Simulation summary

Within PBEsol, MgGeFe4O8 (space group F-43m) (spins alternating (001) planes) is found to have a density of 5.051 g/cm³ and a mean distance to the nearest neighbour of 1.899 Å.

Hf1 Mo5 N6 (space group C2/m) was studied in PBEsol, where its density equals 10.21 g/cm³, its mean distance to the nearest neighbour equals 2.155 Å, its lattice constant a equals 14.80 Å, its lattice constant b equals 2.877 Å, its lattice constant c equals 5.672 Å and its β of the conventional cell equals 90.14 °.

Within PBEsol, beta-Sn3N4 is found to have a density of 5.898 g/cm³, a mean distance to the nearest neighbour of 2.030 Å, a lattice constant a of 8.832 Å, a lattice constant c of 3.435 Å and a mean distance from the Sn site to its 4 nearest neighbours of 2.040 Å. In the lab, Sn3N4 (γ, spinel, Fd-3m) shows a density of 7.42 g/cm³.

Within PBEsol, Nb (space group Im-3m) is found to have a density of 8.856 g/cm³, a mean distance to the nearest neighbour of 2.829 Å, a lattice constant a of 3.266 Å and a mean distance from the Nb site to its 8 nearest neighbours of 2.829 Å. Experimentally, it has a density of 8.57 g/cm³ (bc cubic, 293 K) and a = 3.3 Å (body-centred cubic, 300 K, X-ray diffraction).

Within PBE, Nb5 P6 (space group P6_3/mcm) is found to have a density of 5.783 g/cm³, a mean distance to the nearest neighbour of 2.508 Å, a lattice constant a of 6.079 Å, a lattice constant c of 11.67 Å and a mean distance from the P site to its 5 nearest neighbours of 2.526 Å.

W (space group Im-3m) (-1.5% biaxial strain in the (110) plane) was studied in PBEsol, where its density equals 19.77 g/cm³, its mean distance to the nearest neighbour equals 2.692 Å, its shortest distance from W to its first shell of neighbours equals 2.692 Å, its longest distance from W to its first shell of neighbours equals 2.744 Å and its strain normal to the (110) plane equals 1.350 %. Experiment gives unstrained W (bcc, Im-3m) a density of 19.3 g/cm³ (wire).

Within rev-vdW-DF2, Pb4 S2 Se1 Te1 (space group Pm) is found to have a density of 7.675 g/cm³, a mean distance to the nearest neighbour of 2.912 Å, a lattice constant a of 4.356 Å, a lattice constant b of 4.347 Å, a lattice constant c of 25.12 Å and a β of the conventional cell of 90.18 °.

Within PBEsol, Ge1 Ir3 Pd1 Si3 (space group Pm) is found to have a density of 11.97 g/cm³, a mean distance to the nearest neighbour of 2.412 Å, a lattice constant a of 5.503 Å, a lattice constant b of 3.419 Å, a lattice constant c of 6.191 Å and a β of the conventional cell of 90.21 °.

Within PBE, cubic NbC (+0.8% biaxial strain in the (001) plane) is found to have a density of 7.635 g/cm³, a mean distance to the nearest neighbour of 2.235 Å, a shortest distance from Nb to its first shell of neighbours of 2.235 Å, a longest distance from Nb to its first shell of neighbours of 2.259 Å and a strain normal to the (001) plane of -0.288 %. Experiment gives unstrained NbC (rock-salt, Fm-3m) a density of 7.6 g/cm³.

Within PBE, Hg1 S1 Se1 Te2 Zn3 (space group Cm) is found to have a density of 5.827 g/cm³, a mean distance to the nearest neighbour of 2.515 Å, a lattice constant a of 8.537 Å, a lattice constant b of 8.502 Å, a lattice constant c of 5.991 Å and a β of the conventional cell of 90.07 °.

Al1 B6 N4 Sb3 (space group Cm) was studied in PBEsol, where its density equals 5.048 g/cm³, its mean distance to the nearest neighbour equals 1.815 Å, its lattice constant a equals 7.875 Å, its lattice constant b equals 2.688 Å, its lattice constant c equals 15.96 Å and its β of the conventional cell equals 91.70 °.

Al1 N2 Y1 (space group I4_1/amd) was studied in PBE, where its density equals 4.954 g/cm³, its mean distance to the nearest neighbour equals 2.048 Å, its lattice constant a equals 4.740 Å, its lattice constant c equals 8.586 Å and its mean distance from the Al site to its 6 nearest neighbours equals 2.235 Å.

AuCu3-type LaPb3 (+1% biaxial strain in the (001) plane) was studied in r2SCAN, where its density equals 10.36 g/cm³, its mean distance to the nearest neighbour equals 3.493 Å, its shortest distance from La to its first shell of neighbours equals 3.493 Å, its longest distance from La to its first shell of neighbours equals 3.534 Å and its strain normal to the (001) plane equals -1.371 %.

Within PBE, wurtzite AlP (space group P6_3mc) is found to have a density of 2.306 g/cm³, a mean distance to the nearest neighbour of 2.382 Å, a lattice constant a of 3.887 Å, a lattice constant c of 6.380 Å and a mean distance from the Al site to its 4 nearest neighbours of 2.384 Å. Measurements on AlP (cubic, F-43m) find a density of 2.4 g/cm³ (300 K).

K2 O3 Ti1 (space group Immm) was studied in PBEsol, where its density equals 3.605 g/cm³, its mean distance to the nearest neighbour equals 2.148 Å, its lattice constant a equals 3.035 Å, its lattice constant b equals 4.433 Å, its lattice constant c equals 11.92 Å and its mean distance from the K site to its 6 nearest neighbours equals 2.654 Å. As measured, K2 O3 Ti1 (orthorhombic, Cmcm) has a density of 3.1 g/cm³ (298 K).

Ge2 O1 Te1 Ti2 (space group P4mm) was studied in PBE, where its density equals 6.277 g/cm³, its mean distance to the nearest neighbour equals 2.562 Å, its lattice constant a equals 3.462 Å, its lattice constant c equals 8.490 Å and its mean distance from the Ti site to its first shell of neighbours equals 2.664 Å.

Mn6AlGaC2 (space group P4/mmm) was studied in PBE, where its density equals 6.785 g/cm³, its mean distance to the nearest neighbour equals 2.057 Å, its lattice constant a equals 3.802 Å, its lattice constant c equals 7.624 Å and its mean distance from the Al site to its 12 nearest neighbours equals 2.685 Å.

Within PBE, C6 Cd1 Cs2 Fe1 N6 (space group Fm-3m) (-2.4% biaxial strain in the (001) plane) is found to have a density of 3.196 g/cm³, a mean distance to the nearest neighbour of 1.608 Å, a shortest distance from Cs to its first shell of neighbours of 3.744 Å, a longest distance from Cs to its first shell of neighbours of 3.894 Å and a strain normal to the (001) plane of 1.861 %.

Ag3 Ta1 (space group Pm-3m) was studied in PBEsol, where its density equals 12.22 g/cm³, its mean distance to the nearest neighbour equals 2.894 Å, its lattice constant a equals 4.093 Å and its mean distance from the Ag site to its 12 nearest neighbours equals 2.894 Å.

Within PBEsol, AuCu3-type LaBi3 is found to have a density of 10.55 g/cm³, a mean distance to the nearest neighbour of 3.493 Å, a lattice constant a of 4.940 Å and a mean distance from the La site to its 12 nearest neighbours of 3.493 Å. In experiments on it, a = 4.99 Å.

Within PBE, BaAs2 (space group P6/mmm) is found to have a density of 5.524 g/cm³, a mean distance to the nearest neighbour of 2.963 Å, a lattice constant a of 4.631 Å, a lattice constant c of 4.647 Å and a mean distance from the As site to its 3 nearest neighbours of 2.674 Å.

Al2 As1 Ga1 In1 P3 (space group Amm2) (Amm2 order with 50% unlike pairs) was studied in PBE, where its density equals 3.695 g/cm³, its mean distance to the nearest neighbour equals 2.422 Å, its lattice constant a equals 8.030 Å, its lattice constant b equals 8.027 Å and its lattice constant c equals 11.33 Å.

Within PBE, Hf1 O4 Zr1 (space group P2/c) is found to have a density of 6.391 g/cm³, a mean distance to the nearest neighbour of 2.076 Å, a lattice constant a of 5.692 Å, a lattice constant b of 5.693 Å, a lattice constant c of 6.060 Å and a β of the conventional cell of 118.0 °.

Se2 V1 (space group P-3m1) was studied in PBE+D3(BJ) (remark: not the ground state), where its density equals 6.151 g/cm³, its mean distance to the nearest neighbour equals 2.470 Å, its lattice constant a equals 3.298 Å, its lattice constant c equals 5.984 Å and its mean distance from the V site to its 6 nearest neighbours equals 2.470 Å. In experiments on Se2 V1 (P-3m1), a = 3.355, c = 6.134 Å (CdI2 type).